Simulation summary

Task: estimate the DFT (LDA) result for ordered MoS0.5Se0.5Te [P3m1] (biaxial ε_∥ = +1.5%, (0001) plane) (remark: doubtful: the gap is so narrow that the bands may be crossed or inverted).
Answer: theoretical bandgap energy 0.1 eV

Q: What does DFT-HSE06 give for HgZnTe2 [P3m1]?
A: The theoretical bandgap energy is 0.5 eV.

Q: What does PW91 give for Bi2O2Te [I4/mmm]?
A: The theoretical bandgap energy is 0.0 eV.

Q: What does HSE06@PBE give for gamma-Si3N4 [Fd-3m] (+0.75% biaxial strain in the (001) plane)?
A: The theoretical bandgap energy is 4.6 eV.
Experimentally, unstrained Si3N4 (Fd-3m) has a band gap of 5.05 eV.

Task: estimate the PW91 result for Ba2ZnBi2 [Ibam] (remark: doubtful: the gap is so narrow that the bands may be crossed or inverted).
Answer: theoretical bandgap energy 0.1 eV

Q: What does MS2 give for Pb4Sn3Te7 [C2/m] (+1% uniaxial strain along [100])?
A: The theoretical bandgap energy is 0.3 eV.

Q: What does PBE0@PBE give for ordered Sn0.5Si0.5C [R3m] (biaxial ε_∥ = +2.4%, (0001) plane)?
A: The theoretical bandgap energy is 2.5 eV.

Q: What does WC give for smithsonite (zinc carbonate) [R-3c] (biaxial ε_∥ = +1.5%, (0001) plane)?
A: The theoretical bandgap energy is 3.8 eV.

Task: estimate the HSEsol result for CuSnF6 [P-1].
Answer: theoretical bandgap energy 4.2 eV

Q: What does HSE06@PBE give for GeSi2N4 [Pm] (-1.5% biaxial strain in the (100) plane)?
A: The theoretical bandgap energy is 5.2 eV.

Q: What does DFT-PBEsol give for kyawthuite (bismuth antimonate) (+2.4% [010]/[001] shear strain)?
A: The theoretical bandgap energy is 2.7 eV.

Task: estimate the DFT-PBEsol result for NiAgCu2In2 [P-6m2].
Answer: theoretical bandgap energy 0.0 eV

Task: estimate the DFT-PBEsol result for TiVO4 [Pc] (+3.38% [001]/[010] shear strain).
Answer: theoretical bandgap energy 0.0 eV

Task: estimate the B3LYP result for YGaN2 [R-3m].
Answer: theoretical bandgap energy 3.1 eV

Task: estimate the HSE06@PBE result for ordered AlP0.5As0.5 [R3m] (-1% uniaxial deformation along [1-100]).
Answer: theoretical bandgap energy 1.9 eV

Task: estimate the HSE06+D3(BJ) result for ordered Sc0.75In0.25N [R-3m].
Answer: theoretical bandgap energy 1.7 eV